Calculated properties

Within PET-OMat-S (machine-learned potential), the point defect Va_{Br}× (next to 3 Fe) in MnFeBr₄ [R3̄m, #166] (24-atom supercell, referenced to the pure elements) (remark: doubtful: it includes the strain energy of another functional's geometry) is found to have a formation energy of 1.26 eV.
Within SCAN+rVV10, Hg substituting for Au (next to 2 Au, 3 In and 4 Sb) in Au4In3Sb [Pmm2] (1 in 16) (remark: doubtful: it includes the strain energy of another functional's geometry) is found to have a substitution energy of 0.55 eV.
Within PBEsol, the point defect Va_{In}× (site 1 of 4) in ordered In₀.₅Ga₀.₃₇₅Al₀.₁₂₅P [Pm, #6] (32-atom supercell, referenced to the pure elements) (remark: doubtful) is found to have a formation energy of 3.74 eV.
A (110) slab of Mn₂Au₃Al [P4mm, #99] (film 9.5 angstroms in thickness) was studied in PBEsol, where its net magnetic moment equals 1.36 μB/atom.
ZrRhCuSi2 [I-4m2] was studied in LDA, where its calculated band gap equals 0.00 eV.
Within r2SCAN, a (110) slab of Y₂ScAg [P4/mmm, #123] (film 9.9 angstroms in thickness) is found to have a density of states within about 0.2 eV of the Fermi level of 1.330 states/eV per atom.
Within PBEsol, a (010) slab of PbCd₂ZnSe₄ [Cm, #8] (film 4.2 angstroms in thickness) is found to have a surface energy of 0.21 J/m2.
Within PBEsol+D3(BJ), the point defect Mg_{Au}× (3-fold site) in MgAuP [P3m1, #156] (24-atom supercell, referenced to the pure elements) (remark: doubtful: it includes the strain energy of another functional's geometry) is found to have a formation energy of -0.66 eV.
Within r2SCAN+D3(BJ), Y2CF2 [P-3m1] is found to have a formation energy of -2.77 eV/atom.
A (110) slab of NiCuZnAl [P4mm, #99] (film 8.2 angstroms in thickness) was studied in PBEsol, where its density of states within about 0.2 eV of the Fermi level equals 0.399 states/eV per atom.
Within EV93, a (110) film of Ru3PtGeSi3 (about 11 Å thick, with Ga for the outermost Si) is found to have a work function of 4.11 eV.
A (101̄0) slab of TiRhAs [P6̄2m, #189] (film 11.1 angstroms in thickness) was studied in r2SCAN+SOC, where its work function equals 3.90 eV.
Within WC, Mg₂Sn₃O₈ [C2/m, #12] (remark: doubtful) is found to have a hole mass (harmonic mean over directions) of 2.207 m_e.
A (112̄0) slab of KCdBiCl₆ [P312, #149] (film 6.9 angstroms in thickness) was studied in PBEsol, where its electron affinity equals 3.64 eV.
Within HSE06, Au₆Cu₃Ga₂ [P1̄, #2] is found to have a density of states within about 0.4 eV of the Fermi level of 0.234 states/eV per atom.
A (001) slab of VRh [P2/m, #10] (film 19.5 angstroms in thickness) was studied in PET-OMat-S (machine-learned potential), where its surface energy equals 2.19 J/m2.
Within PET-OMat-S (machine-learned potential), HfTiPdCu [P4mm] is found to have a shear modulus (Hill average) of 61.11 GPa, a Young's modulus (Hill average) of 159.0 GPa, an elastic constant C11 of 184.6 GPa, an elastic constant C12 of 110.3 GPa, an elastic constant C13 of 103.1 GPa and an elastic constant C33 of 195.2 GPa.
Within r2SCAN, Al₄N₃P [Pm, #6] is found to have a mean electron effective mass of 0.27 m_e.
Measurements on In0.5Al0.5N (alloy, wurtzite, P63mc) find an optical gap of 2.56 eV (film, sputtered on sapphire, degenerate n-type 10^20-10^21 cm-3, Burstein-Moss shifted). Within DSH, the point defect Sb_{N} (site 2 of 6) in ordered In₀.₅Al₀.₅N [Cm, #8] (1 of 16 replaced) is found to have a calculated widest gap near the Fermi level of 0.564 eV and a calculated gap between filled and empty levels of 0.564 eV.
The (110) surface of Co3Pt4Cu [P4/mmm] (5.7 Å film) was studied in r2SCAN+rVV10, where its density of states within about 0.2 eV of the Fermi level equals 0.750 states/eV per atom, its spin polarisation near the Fermi level equals -54.81 % and its largest spin moment on one atom equals 2.298 μB.
ordered BaMg₁.₅Zn₀.₅ [R3̄m, #166] was studied in r2SCAN, where its density of states within about 0.4 eV of the Fermi level equals 0.885 states/eV per atom.
The point defect Zn_{Pd} in Ca₂PtPd [P4/mmm, #123] (1 of 8 replaced) was studied in OFR2 (remark: doubtful: it includes the strain energy of another functional's geometry), where its substitution energy equals 0.64 eV.
Within r2SCAN+SOC, the point defect Ru_{Ta}× in LaTa₂Ru₃ [P4/mmm, #123] (24 atoms/cell) is found to have a density of states within about 0.4 eV of the Fermi level of 0.680 states/eV per atom.
In the lab, undoped Bi2Se2Te (alloy, R-3m) shows a band gap of 0.25 eV (ARPES at 10-80 K). The point defect Ge_{Te} in skippenite (Bi₂Se₂Te) (1 of 7 replaced) was studied in LDA, where its calculated widest gap near the Fermi level equals 0.466 eV and its calculated gap between filled and empty levels equals 0.000 eV.